| Compound | Symmetry | Case | Theory | Theoretical widest gap near the Fermi level [eV] | Theoretical gap between filled and empty levels [eV] | measured |
|---|---|---|---|---|---|---|
| molybdenite (MoS2) | P63/mmc | neutral sulfur interstitial (S_i), supercell of 24 atoms | hybrid DFT (HSE06) | 1.170 | 1.170 | - |
| In5P3As2 | Cm | - | LAK | 1.104 | 1.104 | In5P3As2 (alloy, F-43m): band gap 0.93 eV (film, 4 K, photoluminescence) |